First-principles data

Crystal	Space group	System	Theory	Remark	Result	lab value
InSb	P-6m2	-	r²SCAN	-	formation energy from the elements 0.18 eV per atom	InSb (ZnS type, F-43m): formation enthalpy = -30.7 kJ/mol, or -0.159 eV/atom (298 K)
In2Cu2SSe3	P1	-	r²SCAN	-	formation energy from the elements -0.58 eV per atom	-
Ag2S3	R-3m	-	HISS	-	calculated E_gap 0.00 eV	-
Ti2P2O9	P21/c	under uniaxial strain of -0.8% in the [010] direction	HSE	-	volume 15.4 A^3/atom	unstrained Ti2P2O9 (P-1): volume = 14.88 Å³/atom (diffraction)
TiTaNbHfC4	P-1	(100)-plane biaxial strain: -2.4%	HSE	-	calculated E_gap 0.00 eV	-
Ti3HfC2N2	Pmmm	-	MACE-MPA-0 (machine-learned potential)	-	lowest zone-center optical phonon frequency (negative if imaginary) 151.5 1/cm	-
Ni2AgPt4	Imm2	-	EAM (force field)	without LO-TO splitting	highest Γ-point phonon frequency 222 1/cm	-
Ni5CoO8	F-43m	(111)-plane biaxial strain: -2%	GGA-PBEsol	doubtful	density of states N(E) averaged over approximately EF ± 0.4 eV 0.465 states/eV per atom; spin polarisation in the vicinity of the Fermi level -75.14 %; maximum spin magnetic moment on a single atom 2.190 μ_B; strain energy 7.446 meV/atom; half-trace of the in-plane stress tensor (compression negative) -6.257 GPa	-
V12Mo2SiGe	Fm-3	-	r²SCAN	-	formation energy from the elements -0.21 eV per atom	-
Ni3CoFe	R3m	pressurized to 8 GPa	GGA-PBEsol	-	density of states N(E) averaged over approximately EF ± 0.2 eV 1.028 states/eV per atom; spin polarisation in the vicinity of the Fermi level -60.44 %; maximum spin magnetic moment on a single atom 2.312 μ_B	-
Cd2ZnSSe2	Cmc21	-	AM05	-	calculated E_gap 1.12 eV	-
UAsTe	P4/nmm	-	PBEsol+SOC	-	density of states N(E) averaged over approximately EF ± 0.2 eV 1.885 states/eV per atom; maximum spin magnetic moment on a single atom 1.720 μ_B; largest orbital moment magnitude on any atom 2.670 μ_B	UAsTe (I4/mmm): ordered moment = 1.29 μB (for U, neutron diffraction)
CuLu3O6	P-1	under uniaxial strain of +3% in the [010] direction	r²SCAN	-	volume 12.5 A^3/atom	-
LiNO3	R-3c	+1.5% [1-100] uniaxial strain, lateral dimensions fixed	GGA-PBEsol	-	electron band mass 3.96 mₑ	-
MgCu2GeSe4	I-4	-	WC	doubtful: it includes the strain energy of another functional's geometry	formation energy from the elements -0.41 eV per atom	-
Ga4B3P7	Imm2	-	PET-MAD-S 1.6 (machine-learned potential)	without LO-TO splitting	highest Γ-point phonon frequency 678 1/cm	-
Al5CuPtAg	P4mm	+1.5% [001] uniaxial strain, lateral dimensions fixed	TM	-	density of states N(E) averaged over approximately EF ± 0.2 eV 0.301 states/eV per atom	-
SnS	P63/mmc	pressurized to 1.5 GPa	PET-MAD-S 1.6 (machine-learned potential)	-	volume 24.4 A^3/atom	SnS (Pnma) at ambient pressure: volume = 24.31 Å³/atom (diffraction)
Hg7Se5Te2	R3m	-	Stillinger-Weber (force field)	without LO-TO splitting	highest Γ-point phonon frequency 212 1/cm	-
V6Ti2Zr	C2/m	pressurized to 5 GPa	optPBE-vdW	-	density of states N(E) averaged over approximately EF ± 0.2 eV 1.562 states/eV per atom	-
PdSrCl6	R-3m	-	r²SCAN	-	calculated direct gap Eg,dir 1.081 eV	-
Ti2SSe3	P2/m	-	r²SCAN+rVV10	doubtful: it includes the strain energy of another functional's geometry	relative energy vs. Pmm2 ordering -5.969 meV/atom	-
L12 AgPt3	Pm-3m	under uniaxial strain of -1% in the [110] direction	DFT-LDA	doubtful	density of states N(E) averaged over approximately EF ± 0.2 eV 0.945 states/eV per atom	-
Sn3SSe5	Cm	-	rev-vdW-DF2	-	directionally averaged hole effective mass (harmonic mean) 0.628 mₑ	-